DFT results

MgOsYLa (space group F-43m) was studied in DFT (PBEsol) (remark: without LO-TO splitting), where its top zone-centre optical mode equals 249 cm-1.
Within DFT (PBE), YFeAsS (space group P4/nmm) (in the FeBiAsS lattice) is found to have a mean nearest-neighbor separation of 2.558 Å and a mean Y-site bond distance (CN = 4) of 2.694 Å.
Within PET-MAD-S 1.6 (machine-learned potential), AlScIn2N4 (space group I-42m) is found to have a modulus of rigidity (Hill average) of 66.76 GPa, a Young's modulus (Voigt–Reuss–Hill average) of 174.8 GPa, a single-crystal elastic constant C11 of 206.8 GPa, a single-crystal elastic constant C12 of 128.1 GPa, a single-crystal elastic constant C13 of 128.2 GPa and a single-crystal elastic constant C33 of 193.9 GPa.
Within PET-OMat-S (machine-learned potential), W2Ta3C5 (space group C2/m) (remark: without LO-TO splitting) is found to have a top zone-centre optical mode of 653 cm-1.
HfZrSr2O6 (space group P4/mmm) was studied in r2SCAN meta-GGA, where its V/N equals 14.1 Å3/atom.
Within r2SCAN meta-GGA, PbZrSr2O6 (space group Fm-3m) is found to have a V/N of 14.6 Å3/atom.
Within DFT (PBEsol), defect chalcopyrite cadmium gallium selenide (space group I-4) is found to have a V/N of 25.3 Å3/atom. Measurements on it find a volume of 25.28 Å³/atom (diffraction).
Within PET-MAD-S 1.6 (machine-learned potential), HfZrNb2N4 (space group Pmm2) is found to have a lowest ω_opt(Γ) (< 0 if imaginary) of 151.2 cm-1.